DFT results

formula, space group, theory, bulk modulus [GPa], measured
ZnPbPAs, P3m1, MACE-MPA-0 (machine-learned potential), 29, -
galena (lead sulfide), -, DFT (r2SCAN), 58, bulk modulus = 62.2 GPa (300 K)
CeBa2NbO6, P4/mmm, SevenNet-l3i5 (machine-learned potential), 123, -
Ti3Al (trititanium aluminide), Fm-3m, DFT (LDA), 124, Ti3Al (P63/mmc): bulk modulus = 113 GPa
TaNbRu6, P4/mmm, PET-OMat-S (machine-learned potential), 253, -
PbSi2N4, Imma, MACE-MPA-0+D3(BJ) (machine-learned potential), 231, -
Ba3HfNb2O9, P4/mmm, MACE-MPA-0 (machine-learned potential), 156, -
TeMoO6, P21/m, SevenNet-l3i5 (machine-learned potential), 141, -
ZnO, F-43m, PBEsol+U, 145, "ZnO (hexagonal, P63mc): bulk modulus = 143 GPa (polycrystal, 293 K)"
SrAg4AsSb, R3m, PET-OMAD-S (machine-learned potential), 62, -
Zn2TiGeO6, R3, rigid-ion Morse (force field), 178, -
Sc4Al3Ru, Im-3m, DFT-PBEsol, 100, -